NdPt2Ge2 [I4/mmm]; PBEsol; DOS within ~0.4 eV of EF 1.865 states/eV per atom; spin polarisation near the Fermi level 62.42 %; maximum local spin moment 3.096 Bohr magnetons
SrCaGe2N2 [P2_1/m], superlattice with 2/2 periodicity; vdW-DF3-opt1; computed electronic band gap 0.00 eV
wolframite-type ScNbO4 [P2/c]; LDA (remark: doubtful: it includes the strain energy of another functional's geometry); enthalpy of formation -3.62 eV/atom
stannic selenide [I-42d]; HSE06; direction-averaged hole mass mh (harmonic mean) 0.565 mₑ
TaNb2WGa2 [P4mm], 1 + 1 superlattice; PET-OMat-S (machine-learned potential); K0 176 GPa
Zr6GeBi2 [P-6]; PET-MAD-S 1.6 (machine-learned potential); G_VRH 41.22 GPa; E_Hill 109.3 GPa; elastic modulus C11 154.4 GPa; elastic modulus C12 77.69 GPa; elastic modulus C13 86.59 GPa; elastic modulus C33 131.3 GPa
gallium(III) antimonide; HSE06; computed electronic band gap 0.78 eV; vs measured: band gap 0.7 eV (zincblende, 300 K)
GeS2 [I-42d]; HSE06; atomic volume 24.6 Å^3/atom; vs measured: volume 22.88 Å³/atom (diffraction)
In2AsP [P4/mmm], superlattice with 1/1 periodicity; r2SCAN; enthalpy of formation -0.11 eV/atom
BaSrMgZnSi2 [Pmm2], superlattice with 1/1 periodicity; r2SCAN+rVV10; reflectivity R(λ = 589 nm) 50.97 %; extinction coefficient at 589 nm 2.470; refractive index at 193 nm 0.748; extinction coefficient at 193 nm 1.815
InBiTeSe [R-3m], superlattice with 2/2 periodicity; r2SCAN; enthalpy of formation -0.35 eV/atom
delafossite AgAlO2 [R-3m]; MACE-MPA-0 (machine-learned potential); atomic volume 11.5 Å^3/atom; vs measured: AgAlO2 (P63/mmc): volume 11.09 Å³/atom (diffraction)
Au3CuIn [P3m1]; r2SCAN+rVV10; computed electronic band gap 0.00 eV
AgIn3SbAsSe2 [Pmm2], superlattice with 3/3 periodicity; r2SCAN; enthalpy of formation -0.40 eV/atom
Ti2Ir2SiGe [P-6m2]; HSE06 (remark: doubtful: it includes the strain energy of another functional's geometry); enthalpy of formation -0.91 eV/atom
Ru3AsP [P-3m1], 2 + 2 superlattice; PET-OMAD-S (machine-learned potential); K0 212 GPa